Calculated properties

trigonal ThRhP (P-3m1, trigonal) / r²SCAN / volumetric mass density: 10.28 g/cm³ / cohesive energy Ec: 6.38 eV atom⁻¹ / D(EF): 0.344 per eV per atom
full-Heusler Ru2TiSi / HSE / calculated E_gap: 0.72 eV; vs measured: band gap 0.24 eV (polycrystal)